DFT results

Within Tersoff (force field), ordered Ge0.25Si0.75 in P3m1 (under uniaxial strain of +0.8% in the [0001] direction) is found to have a lowest optical phonon frequency at Γ (imaginary shown as negative) of 145.9 cm^-1.
Within PBE, TaWNb in P3m1 is found to have a DOS within ~0.2 eV of E_F of 0.979 states/eV per atom and an average v_F of 4.975 10⁵ m/s.
Within PBEsol, MnAs in Fm-3m is found to have a theoretical density of 6.646 g/cm^3, a mean NN distance of 2.532 Å, an a-axis length of 5.063 Å and a shortest Mn nearest-neighbor distance of 2.532 Å. When MnAs (P63/mmc) is measured, the density is 6.17 g/cm³ (powder, 293 K).
cubic BP was studied in GFN1-xTB (tight binding), where its cell volume per atom equals 12 A^3/atom. Experiment gives BP (F-43m) a volume of 11.77 Å³/atom (diffraction).
V4Co3Ni5Sn4 in P-43m was studied in PBEsol (remark: doubtful: it includes the strain energy of another functional's geometry), where its ΔH_f equals -0.1 eV/atom.
Pb2ZrNbO6 in P4/mmm was studied in PBE, where its DOS within ~0.2 eV of E_F equals 0.378 states/eV per atom.
SbBr3 in C2/m (under uniaxial strain of -0.8% in the [100] direction) was studied in PBE+D3(BJ), where its energy difference ΔE with respect to the unstrained lattice equals 0.167 meV per atom and its tension-positive uniaxial stress equals -0.162 GPa.
Within GW (G₀W₀@PBE), CrSi2 in P6422 (at 3 GPa) is found to have a calculated smallest valence-to-conduction band gap at the same k-point of 0.670 eV. As measured, CrSi2 (P6222) at ambient pressure has a smallest direct gap of 0.67 eV (optical absorption).
YScAl2N4 in Cmmm (under 16 GPa) was studied in PBE, where its a-axis length equals 6.181 Å, its b-axis lattice constant equals 8.727 Å, its lattice constant c equals 3.086 Å, its theoretical density equals 4.864 g/cm^3, its mean NN distance equals 2.157 Å and its d_min(Al–first shell) equals 2.183 Å.
Within PBE, C in Fd-3m (-1.5% biaxial strain in the (001) plane, other dimensions held) (remark: doubtful) is found to have a refractive index difference n_e − n_o of 0.035. In the lab, unstrained C (graphite, P63/mmc) shows a size of the birefringence of 0.5 (single crystal).
ordered Ga0.25Al0.75N in Pm (strained +3.6% in shear between [100] and [010]) was studied in r²SCAN, where its average electron effective mass equals 0.29 m_e.
ordered In0.75Ga0.25Te0.375Se0.625 in Pm was studied in MACE-MPA-0+D3(BJ) (machine-learned potential), where its bulk modulus B_0 equals 26 GPa.
Within PBE, CdSiN2 in P3m1 (under 10 GPa) is found to have an a-axis length of 3.070 Å, a lattice constant c of 5.708 Å, a theoretical density of 6.006 g/cm^3, a mean NN distance of 1.816 Å and an average nearest-neighbor distance at the 4-coordinate Cd site of 2.164 Å.
Sr2SmFeO5 in Cmc21 was studied in PBE+U, where its ΔH_f equals -2.9 eV/atom.
Bi2O2Se in I4/mmm (under uniaxial strain of +1.5% in the [001] direction) was studied in MACE-MPA-0+D3(BJ) (machine-learned potential), where its lowest optical phonon frequency at Γ (imaginary shown as negative) equals 54.14 cm^-1.
Mn6FeNi in Pm-3 was studied in SevenNet-l3i5 (machine-learned potential) (remark: without LO-TO splitting), where its maximum zone-center phonon frequency (no LO-TO splitting) equals 355 cm^-1.
Ga2NSb in P3m1 (lattice fixed to that of Ga2NAs) was studied in PBE, where its DOS within ~0.2 eV of E_F equals 0.273 states/eV per atom and its average v_F equals 5.171 10⁵ m/s.
Within PBEsol, IrNi5Cu2Al8 in Cmmm (under uniaxial strain of +2.4% in the [100] direction) is found to have a cell volume per atom of 12 A^3/atom.
ScYAl2O6 in P-3m1 was studied in PET-OMat-S (machine-learned potential), where its cell volume per atom equals 11 A^3/atom.
Hf3NbC2N2 in Cm (under uniaxial strain of -1.5% in the [001] direction) was studied in PBE, where its a-axis length equals 10.75 Å, its b-axis lattice constant equals 3.230 Å, its lattice constant c equals 5.494 Å, its theoretical density equals 12.02 g/cm^3, its mean NN distance equals 2.239 Å and its d_min(Nb–first shell) equals 2.198 Å.
Within PET-OMAD-S+D3(BJ) (machine-learned potential), KSnP in P63mc (remark: without LO-TO splitting) is found to have a maximum zone-center phonon frequency (no LO-TO splitting) of 314 cm^-1.
Within PBEsol, In2NP in Pmc21 (+2% uniaxial strain along [100], other dimensions held) is found to have a calculated energy band gap of 0.0 eV.
Within PBE, a 2D sheet of MgSn2O3 (ε_xx = +4%, other strain components zero, x ∥ shortest lattice vector) is found to have a calculated smallest valence-to-conduction band gap at the same k-point of 2.485 eV.
CaCu3Zn2 in Cmmm was studied in WC, where its cell volume per atom equals 15 A^3/atom.
Within r2SCANh, tetragonal perovskite PbTiO3 ((001) in-plane biaxial strain of -3%) is found to have a calculated energy band gap of 2.9 eV.
DyAlO3 in R-3c was studied in PBEsol, where its magnetic moment per atom equals 1.0 Bohr magnetons per atom.
InAl2Sb3 in Cm was studied in HSE06@PBE, where its calculated energy band gap equals 1.3 eV.
trigonal Te in P3221 (under uniaxial strain of +1.6% in the [11-20] direction) was studied in r2SCAN+D3(BJ)-ATM (remark: without LO-TO splitting), where its maximum zone-center phonon frequency (no LO-TO splitting) equals 141 cm^-1. Experiment gives unstrained Te (crystalline tellurium, P3121) a highest zone-centre phonon of 142 cm⁻¹ (Raman scattering).
Within HSE06@PBE, a 2D sheet of In5GaS6 (remark: doubtful) is found to have an ionization energy of 6.7 eV.
Within MACE-MPA-0 (machine-learned potential), smithsonite (ZnCO3) ((0001) in-plane biaxial strain of +2.25%) is found to have a cell volume per atom of 10 A^3/atom. As measured, unstrained ZnCO3 (R-3c) has a volume of 9.39 Å³/atom (diffraction).
Mn2SnMoO7 in Cm ((001) in-plane biaxial strain of +2%) was studied in LDA, where its first-shell Sn bond distance (max.) equals 2.294 Å and its strain along the (001) plane normal equals -1.928 %.
HfSnS2Se2 in P3m1 was studied in PBE+D3(BJ), where its cell volume per atom equals 24 A^3/atom.